Simulation summary

With PBEsol, we obtain for Ni₂AuAlSb₂ (R3m, No. 160) (-3.6% biaxial strain in the (0001) plane) a length of lattice vector a of 4.011 Å, a c lattice constant of 22.05 Å, a volumetric mass density of 9.485 g cm⁻³, an avg. NN distance r_NN of 2.505 Å, a min. Sb–1NN distance of 2.454 Å and a maximum first-shell bond length around antimony of 3.013 Å.
With PBE, we obtain for Ta₄VFe₅B₅ (Pmmn, No. 59) a length of lattice vector a of 3.160 Å, a b of 17.24 Å and a c lattice constant of 5.931 Å.
With PBE, we obtain for α-Rh₂O₃ (-0.8% biaxial strain in the (0001) plane) a length of lattice vector a of 5.134 Å, a c lattice constant of 14.16 Å, a volumetric mass density of 7.822 g cm⁻³, an avg. NN distance r_NN of 2.043 Å, a min. O–1NN distance of 2.043 Å and a maximum first-shell bond length around oxygen of 2.081 Å. Experimentally, unstrained Rh2O3 (corundum type, R-3c) has a = 5.11, c = 13.82 Å. Experimentally, unstrained Rh2O3 (rhombohedral, R-3c) has a density of 8.2 g/cm³.
Calculations on Mn₂PtPd₅ (P4/mmm, No. 123) (-0.8% biaxial strain in the (110) plane) with PBEsol yield a length of lattice vector a of 3.847 Å, a c lattice constant of 7.660 Å, a volumetric mass density of 12.26 g cm⁻³, an avg. NN distance r_NN of 2.699 Å, a min. Pt–1NN distance of 2.699 Å and a maximum first-shell bond length around platinum of 2.741 Å.
With PBEsol, we obtain for Ag₂S (Cmcm, No. 63) a length of lattice vector a of 4.651 Å, a b of 6.937 Å, a c lattice constant of 7.200 Å, a volumetric mass density of 7.085 g cm⁻³, an avg. NN distance r_NN of 2.417 Å and a min. Ag–1NN distance of 2.391 Å. As measured, Ag2S (α, monoclinic, P21/c) has a density of 7.23 g/cm³.
Calculations on TaW₂ (Fmmm, No. 69) (+2.4% uniaxial strain along [001]) with PBEsol yield a length of lattice vector a of 3.165 Å, a b of 4.494 Å, a c lattice constant of 13.82 Å, a volumetric mass density of 18.54 g cm⁻³, an avg. NN distance r_NN of 2.742 Å and a min. W–1NN distance of 2.738 Å.
With LDA, we obtain for B2 RuAl a length of lattice vector a of 2.954 Å, a volumetric mass density of 8.248 g cm⁻³ and an avg. NN distance r_NN of 2.558 Å. Experiment gives it a = 2.992 Å (quoted from Fleischer et al.) and a density of 7.95 g/cm³ (B2).
With PBEsol, we obtain for MgCo₃Ni₃Sn₆ (Cmm2, No. 35) (+1.6% biaxial strain in the (001) plane) a length of lattice vector a of 5.381 Å, a b of 9.306 Å, a c lattice constant of 8.376 Å, a volumetric mass density of 8.625 g cm⁻³, an avg. NN distance r_NN of 2.635 Å and a min. Ni–1NN distance of 2.595 Å.
With PBEsol, we obtain for BaSrZr₂O₆ (Amm2, No. 38) a length of lattice vector a of 8.317 Å, a b of 5.884 Å, a c lattice constant of 5.899 Å, a volumetric mass density of 5.791 g cm⁻³ and an avg. NN distance r_NN of 2.211 Å.
Calculations on corderoite (Hg3S2Cl2) (I213) with PBE yield a length of lattice vector a of 9.202 Å, a volumetric mass density of 6.281 g cm⁻³, an avg. NN distance r_NN of 2.583 Å, a min. S–1NN distance of 2.439 Å and a maximum first-shell bond length around sulfur of 2.439 Å. Measurements on it find a = 8.94 Å (Guinier powder X-ray diffraction) and a density of 6.827 g/cm³ (corderoite, from X-ray cell).
Calculations on Ni₇AuIn₄ (P6̄m2, No. 187) (at 8 GPa) with PBEsol yield a length of lattice vector a of 4.263 Å, a c lattice constant of 10.34 Å, a volumetric mass density of 10.89 g cm⁻³, an avg. NN distance r_NN of 2.481 Å, a min. Ni–1NN distance of 2.461 Å and a maximum first-shell bond length around nickel of 2.824 Å.
With PBEsol, we obtain for SnHfSiO₆ (P2, No. 3) (+2% uniaxial strain along [010]) a length of lattice vector a of 5.544 Å, a b of 6.436 Å, a c lattice constant of 5.671 Å, a volumetric mass density of 3.883 g cm⁻³, an avg. NN distance r_NN of 1.762 Å and a min. Si–1NN distance of 1.627 Å.
With PBE+D3(BJ), we obtain for H₂Sb₂ZrO₆ (P3̄m1, No. 164) a length of lattice vector a of 5.991 Å, a c lattice constant of 5.381 Å, a volumetric mass density of 4.296 g cm⁻³ and an avg. NN distance r_NN of 1.822 Å.
With PBE, we obtain for DyFe6Sn6 (Cmcm) a length of lattice vector a of 8.974 Å, a b of 18.72 Å and a c lattice constant of 5.420 Å.
Calculations on Sn₄Si₄C₅Ge₃ (Pm, No. 6) (-0.75% biaxial strain in the (100) plane) with r2SCAN yield a length of lattice vector a of 6.394 Å, a b of 3.506 Å, a c lattice constant of 12.00 Å, a volumetric mass density of 5.342 g cm⁻³, an avg. NN distance r_NN of 2.072 Å and a min. Si–1NN distance of 1.884 Å.
Calculations on GeO2 (Cc) (+0.75% biaxial strain in the (001) plane) with PBE yield a length of lattice vector a of 5.237 Å, a b of 9.101 Å, a c lattice constant of 8.614 Å, a volumetric mass density of 3.386 g cm⁻³, an avg. NN distance r_NN of 1.761 Å and a min. Ge–1NN distance of 1.756 Å. In experiments on unstrained GeO2 (tetragonal, P42/mnm), the density is 6.24 g/cm³.
Calculations on Nd₂SbO₂ (I4/mmm, No. 139) (+1% biaxial strain in the (110) plane) with PBE (remark: doubtful: the cell may not be fully relaxed) yield a length of lattice vector a of 3.971 Å, a volumetric mass density of 6.728 g cm⁻³, an avg. NN distance r_NN of 2.567 Å, a min. Nd–1NN distance of 2.309 Å, a maximum first-shell bond length around neodymium of 2.309 Å and a perpendicular strain ε_⊥ along the (110) normal of -0.756 %. In the lab, unstrained Nd2SbO2 (I4/mmm) shows a = 3.965 Å (single crystal, 293 K, single-crystal X-ray diffraction).
With PBE, we obtain for PdNiZn₂ (P4/mmm, No. 123) (+0.8% uniaxial strain along [110]) a length of lattice vector a of 3.047 Å, a c lattice constant of 5.745 Å, a volumetric mass density of 9.211 g cm⁻³, an avg. NN distance r_NN of 2.556 Å, a min. Pd–1NN distance of 2.641 Å and a maximum first-shell bond length around palladium of 3.047 Å.
Calculations on Cd₅STe₄ (R3m, No. 160) with PBE yield a length of lattice vector a of 4.586 Å, a c lattice constant of 56.17 Å, a volumetric mass density of 5.378 g cm⁻³ and an avg. NN distance r_NN of 2.773 Å.
Calculations on Hf₂VCN₂ (Immm, No. 71) (+1.2% biaxial strain in the (001) plane) with PBE (remark: doubtful) yield a length of lattice vector a of 3.230 Å, a b of 4.443 Å, a c lattice constant of 9.422 Å, a volumetric mass density of 11.00 g cm⁻³, an avg. NN distance r_NN of 2.221 Å and a min. N–1NN distance of 2.221 Å.
Calculations on TiIr3O8 (C2/m) (at 10 GPa) with PBEsol yield a length of lattice vector a of 8.880 Å, a b of 6.152 Å, a c lattice constant of 4.467 Å, a volumetric mass density of 10.24 g cm⁻³, an avg. NN distance r_NN of 1.929 Å and a min. Ir–1NN distance of 1.926 Å.
Calculations on Ni₂Al (P3̄m1, No. 164) with LDA yield a length of lattice vector a of 3.938 Å, a c lattice constant of 4.859 Å, a volumetric mass density of 7.348 g cm⁻³, an avg. NN distance r_NN of 2.374 Å, a min. Ni–1NN distance of 2.346 Å and a maximum first-shell bond length around nickel of 2.915 Å.
With PBE, we obtain for Pd2SeTe (P-6m2) (+1% biaxial strain in the (0001) plane) a length of lattice vector a of 4.102 Å, a c lattice constant of 5.666 Å, a volumetric mass density of 8.434 g cm⁻³, an avg. NN distance r_NN of 2.755 Å, a min. Pd–1NN distance of 2.750 Å and a maximum first-shell bond length around palladium of 2.871 Å.
Calculations on Zn₂In₂O₅ (P6₃/mmc, No. 194) with PBEsol yield a length of lattice vector a of 3.424 Å, a c lattice constant of 22.75 Å, a volumetric mass density of 6.332 g cm⁻³ and an avg. NN distance r_NN of 2.011 Å. Experiment gives it a = 3.376, c = 23.15 Å ((1,2)-type).
With PBE+U, we obtain for CsK3Mn2F12 (P-4m2) a length of lattice vector a of 6.092 Å and a c lattice constant of 8.583 Å.
Calculations on Mg₂Ag₃In₃ (P6̄m2, No. 187) with PBE yield a length of lattice vector a of 6.353 Å, a c lattice constant of 4.764 Å, a volumetric mass density of 7.146 g cm⁻³, an avg. NN distance r_NN of 2.992 Å, a min. Mg–1NN distance of 2.963 Å and a maximum first-shell bond length around magnesium of 3.177 Å.
With PBE+D3(BJ), we obtain for AuO₂ (Cmcm, No. 63) (+1.6% uniaxial strain along [100]) a length of lattice vector a of 3.091 Å, a b of 10.58 Å, a c lattice constant of 5.086 Å, a volumetric mass density of 9.143 g cm⁻³, an avg. NN distance r_NN of 1.995 Å and a min. O–1NN distance of 1.993 Å.
Calculations on Nb3WPd4Si4 (Pm) with PBEsol yield a length of lattice vector a of 6.393 Å, a b of 3.705 Å, a c lattice constant of 7.425 Å, a volumetric mass density of 9.447 g cm⁻³, an avg. NN distance r_NN of 2.476 Å and an angle β between the conventional lattice vectors a and c of 90.42 degrees.
With PBE, we obtain for Cs₂CuInI₆ (Fm3̄m, No. 225) (at 1 GPa) a length of lattice vector a of 11.61 Å, a volumetric mass density of 5.119 g cm⁻³, an avg. NN distance r_NN of 3.089 Å, a min. Cu–1NN distance of 2.812 Å, a maximum first-shell bond length around copper of 2.812 Å and a relative volume change of -4.388 %.
Calculations on CsCrP₂Se₇ (C2, No. 5) (at 1 GPa) with PBE yield a length of lattice vector a of 9.159 Å, a b of 10.11 Å, a c lattice constant of 7.012 Å, a volumetric mass density of 4.132 g cm⁻³, an avg. NN distance r_NN of 2.373 Å and a min. P–1NN distance of 2.200 Å.
With PBEsol, we obtain for VFe₅Co₄ (P4/mmm, No. 123) (remark: doubtful) a length of lattice vector a of 2.826 Å, a c lattice constant of 13.82 Å, a volumetric mass density of 8.510 g cm⁻³ and an avg. NN distance r_NN of 2.421 Å.
Calculations on Ga₆AlSb₇ (Imm2, No. 44) (-0.5% biaxial strain in the (001) plane) with r2SCAN yield a length of lattice vector a of 4.326 Å, a b of 30.25 Å, a c lattice constant of 6.161 Å, a volumetric mass density of 5.346 g cm⁻³, an avg. NN distance r_NN of 2.652 Å and a min. Sb–1NN distance of 2.650 Å.